DFT results

PBEsol run on monoclinic GeSiC (Cm), B_C center (site 1 of 2), 1 out of 12 finished: density of states within about 0.4 eV of the Fermi energy = 0.162 states/eV per atom
OFR2 run on cubic NiCr2S4 (Fd-3m) (remark: doubtful) finished: density of states within about 0.4 eV of the Fermi energy = 0.487 states/eV per atom, electron spin polarization in an energy window around EF = 66.32 %, maximum local spin moment = 2.650 μ_B; vs measured: NiCr2S4 (C2/m): ordered moment 1.57 μB (for Cr, 1.8 K, powder neutron diffraction)
HSE06 run on HfZr3C2N2 (Pmm2) finished: density of states within about 0.4 eV of the Fermi energy = 0.188 states/eV per atom
LDA run on cubic UNi4Sn (F-43m) finished: density of states within about 0.4 eV of the Fermi energy = 1.925 states/eV per atom, maximum local spin moment = 0.002 μ_B